(001) orthorhombic Pt₆Ni₅Zn surface (space group Immm), 11.4 Å thick film by PBEsol → mean nearest-neighbour distance 2.574 Å, film thickness (nucleus to nucleus) 9.487 Å, smallest interatomic separation 2.528 Å
AsNbO4 (space group P-1), Si substituting for As, 1 in 6 by r2SCAN (remark: doubtful: it includes the strain energy of another functional's geometry) → substitution energy E_sub -1.6 eV
orthorhombic SiP2 (space group Pnma), sheet, 2 layers by HISS → computed direct band gap 2.409 eV, hole effective mass (harmonic mean over directions) 2.284 m_e [observed: bulk SiP2 (orthorhombic layered, Pnma): smallest direct gap 2.26 eV (polarisation-resolved reflectance contrast)]
tetragonal FeGa₅ (space group I4/mcm), Al at the Fe position, 1 out of 8 by r2SCAN (remark: doubtful) → net spin magnetization integrated over the cell 10.63 Bohr magnetons
MnFe₂Co, (11-20) thin film, ca. 7 Å thick, outermost manganese exchanged for palladium by r2SCAN (remark: doubtful) → electron work function 4.2 eV
monoclinic In₂Ga₂Al₃N₇ (space group Cm), Mg at the Al position (site 3 of 3), 1 out of 6 by DD-r²SCANH → computed ε(lowest unoccupied) − ε(highest occupied) 0.000 eV, largest local spin magnetic moment μ_spin 0.185 Bohr magnetons
Pb5SnS4Se2 (space group P-3m1), (10-10) surface, 3.6 Å film by MS2 (remark: doubtful: it includes the strain energy of another functional's geometry) → surface formation energy 0.5 J m⁻²
orthorhombic ordered InP₀.₅Sb₀.₅ (space group Ima2), neutral vacancy on the Sb sublattice (site 2 of 2), 32 atoms per supercell, pure elements as reference by WC (remark: doubtful: it includes the strain energy of another functional's geometry) → ΔEf 1.6 eV